Crystal  Symmetry  Method  Atomic volume [A^3/atom]  observed
scandium gallium germanide Sc$_4$Ga$_3$Ge  Imm2, orthorhombic  r²SCAN  19.6  -
SrNi2P2  Immm  r²SCAN  16.3  -
intermetallic Ca$_2$Bi  I4/mmm, tetragonal  r2SCAN+rVV10  32.6  volume 30.71 Å³/atom (diffraction)
WSb$_{14}$O$_{24}$  P1, triclinic  r2SCANh  18.2  -
barium indium telluride BaIn$_2$Te$_4$  Cccm, orthorhombic  r2SCAN+rVV10  37.8  -
Nd2Co2In  Cmmm  r²SCAN  22.8  -
calcium zinc oxide Ca$_3$ZnO$_4$  P4/mmm, tetragonal  r2SCANh  12.8  -
calcium lead telluride CaPbTe$_2$  R$\bar{3}$m, rhombohedral  r2SCAN+rVV10  33.4  -
intermetallic MnRh$_4$  I4/m, tetragonal  r²SCAN  13.7  -
ordered ZnSe$_{0.25}$S$_{0.75}$  Pmn2$_1$, orthorhombic  r2SCAN+rVV10  20.1  -
intermetallic ThAl$_3$  P6$_3$/mmc, hexagonal  r²SCAN  21.2  -
CuPt-ordered GaAs$_{0.5}$P$_{0.5}$  R3m, rhombohedral  r2SCAN+rVV10  21.3  -